DFT results

| Compound | Symmetry | System | measured | Theory | Remark | Result |
|---|---|---|---|---|---|---|
| RuCoSi2 | P4/mmm | at 12 GPa | - | PBE | - | average DOS within approximately ±0.2 eV of the Fermi level 0.431 states/eV per atom |
| In7GaGeSe7 | P3m1 | - | - | vdW-DF-C09 | - | average DOS within approximately ±0.4 eV of the Fermi level 0.145 states/eV per atom |
| Fe2Bi3O7 | Cc | - | - | PBE+U | - | heat of formation -1.56 eV/atom |
| rock-salt RbBr | Fm-3m | - | electronic permittivity 2.4 (rock salt), refractive index 1.553 (single crystal, at 589 nm, 298 K) | RPBE | - | mean electronic dielectric constant ε_∞ 2.298; mean long-wavelength refractive index 1.516; signed birefringence (n_ε − n_ω) 0.000 |
| GeSi4C5 | R3m | - | - | PET-OMAD-S+D3(BJ) (machine-learned potential) | without LO-TO splitting | highest Γ-point phonon frequency 909 1/cm |
| ordered Sr0.25Ca0.75F2 | Pm-3m | - | - | PBEsol | - | static dielectric constant 7.9 |
| Sn2CO2 | - | sheet | - | HSE06@PBE | - | ionization potential 7.95 eV |
| cubic strontium titanate | - | -1% biaxial strain in the (111) plane | unstrained SrTiO3 (cubic perovskite, Pm-3m): smallest direct gap 3.75 eV (Γ-Γ) | GW (G₀W₀@LDA) | - | calculated minimum vertical band gap 3.658 eV |
| hcp ruthenium | P63/mmc | - | volume 13.55 Å³/atom (diffraction) | PBE | - | V/N 13.7 Å3/atom |
| TaVO5 | P2/m | at 15 GPa | - | PBEsol | doubtful | electron effective mass 0.90 m0 |
| B20 MnSi | P213 | - | saturation moment per atom 0.2 μB (B20, spontaneous moment per Mn; helimagnetic in zero field) | PBE | - | net magnetic moment μ 0.46 μB per atom |
| Li2TaNbO6 | I4mm | -0.75% biaxial strain in the (001) plane | - | MS2 | - | V/N 12.5 Å3/atom |
| TiGe | F-43m | - | - | r2SCAN+rVV10 | - | calculated minimum vertical band gap 0.436 eV |
| Ge2SSe | - | sheet, +1% uniaxial strain along a shortest lattice vector | - | HSE06 | - | conduction band minimum below the vacuum level 3.13 eV |
| ZrSnCl8 | P2 | - | - | PBE+D3(BJ) | - | mass density 2.977 g/cm3; avg. NN distance r_NN 2.398 Å; lattice parameter along the a axis 6.199 Å; unit-cell edge length b 7.374 Å; unit cell dimension c 6.340 Å; β (conventional cell) 108.2 deg |
| gamma-copper(I) iodide | - | - | static permittivity 6.5 (experimental value quoted from Hanson et al.) | PBE | doubtful | static dielectric constant 8.0 |
| InGaAlP3 | P3m1 | +3% shear strain between [0001] and [11-20] | - | HSE06@PBE | - | calculated E_gap 1.73 eV |
| InBAs2 | P-4m2 | +1.5% biaxial strain in the (001) plane | - | r2SCAN | without LO-TO splitting | highest Γ-point phonon frequency 573 1/cm |
| AgBiO2 | P63/mmc | - | - | MACE-MPA-0 (machine-learned potential) | - | V/N 18.9 Å3/atom |
| Ge6SSe2Te3 | C2 | - | - | optB88-vdW | doubtful: it includes the strain energy of another functional's geometry | heat of formation -0.23 eV/atom |
| Na2Be3S4 | P-6m2 | +1.2% biaxial strain in the (0001) plane | - | PBE | - | V/N 20.6 Å3/atom |
| CrNbS4 | - | atomically thin sheet | - | LDA | doubtful | work function 6.13 eV |
| chalcopyrite lithium indium telluride | - | - | - | PBE | - | heat of formation -0.64 eV/atom |
| GaAl2BAs4 | Pm | - | - | PBE | - | mass density 4.292 g/cm3; avg. NN distance r_NN 2.295 Å; lattice parameter along the a axis 6.408 Å; unit-cell edge length b 3.860 Å; unit cell dimension c 6.792 Å; β (conventional cell) 90.06 deg |